InAlS3 (Cmc21, #36), two-dimensional (2D) nanosheet, 2 ML | HSE06+D3 | calculated smallest direct gap: 3.293 eV
In4GaP5(100) (I-4m2, #119), slab thickness = 4.1 Å | hybrid DFT (HSE06) | calculated smallest direct gap: 2.216 eV [measured: bulk Ga0.2In0.8P (alloy, F-43m): band gap 1.54 eV (single crystal, 300 K, direct, absorption)]
BiInSe3 (Pnma) | DFT (PBEsol) | calculated smallest direct gap: 1.241 eV
Pb5Se2Te3 (R-3m, #166) | DFT (r2SCAN) | calculated smallest direct gap: 0.845 eV
RaCd2P2 (P-3m1), (11-20) surface, 4.4 Å film | hybrid DFT (HSE06) | calculated smallest direct gap: 1.509 eV
Pb3Sn2Se2Te3 (C2/m), (100) surface, 6.4 Å film | hybrid DFT (HSE06) | calculated smallest direct gap: 0.541 eV
ZnCN2 (R-3m, #166) | DFT (r2SCAN) | calculated smallest direct gap: 3.778 eV
Fr2ScAgCl6 (Fm-3m) | hybrid DFT (HSE06) | calculated smallest direct gap: 5.164 eV | hole mass (harmonic mean over directions): 0.884 m_e
Rb3TaSe2Po2(110) (Fmm2, #42), slab thickness = 17.0 Å | HSE12 | calculated smallest direct gap: 2.477 eV
TlHF2 (I4/mcm) | DFT (r2SCAN) | calculated smallest direct gap: 4.019 eV
Ba2SbSnP (P21/m), (100) surface, 22.1 Å film | N12-SX | calculated smallest direct gap: 0.622 eV
γ-InSe (R3m) | GW (G0W0@r2SCAN) | calculated smallest direct gap: 1.380 eV [measured: smallest direct gap 1.35 eV (rhombohedral)]
Mg2Nb2O7 (C2/m), (110) surface, 15.5 Å film | DFT (PBEsol) | calculated smallest direct gap: 3.090 eV
V2MoO6 (P42/mnm) | HISS (remark: doubtful) | calculated smallest direct gap: 0.417 eV
KPb2C2O6F (P63/mmc, #194) | vdW-DF-C09 | calculated smallest direct gap: 2.961 eV [measured: band gap 3.9 eV (UV-vis absorption edge)]
MgZn2S2Se(010) (Imm2, #44), slab thickness = 11.8 Å | SOGGA | calculated smallest direct gap: 2.133 eV
YSeF (P63/mmc), (10-10) surface, 7.0 Å film | hybrid DFT (HSE06) | calculated smallest direct gap: 3.418 eV
Mo2S2SeTe (Pm, #6), two-dimensional (2D) nanosheet, 2 ML | HSE06+D3(BJ) | calculated smallest direct gap: 1.218 eV
B2NP (R3m), (11-20) surface, 7.3 Å film | DFT (PBEsol) | calculated smallest direct gap: 0.842 eV
MgHg4STe4 (I-4m2, #119) | N12-SX | calculated smallest direct gap: 0.473 eV
Rb2In2As2O (C2/m), (010) surface, 6.4 Å film | hybrid DFT (HSE06) | calculated smallest direct gap: 1.456 eV
BaCaPb(100) (P4/nmm, #129), slab thickness = 10.5 Å | N12-SX | calculated smallest direct gap: 0.394 eV
YTeBr (Pmmn, #59), two-dimensional (2D) nanosheet, 1L | HSE06+D3 | calculated smallest direct gap: 2.334 eV
Rb2TiCl4Br2 (I4/mmm, #139) | DFT-LDA | calculated smallest direct gap: 1.775 eV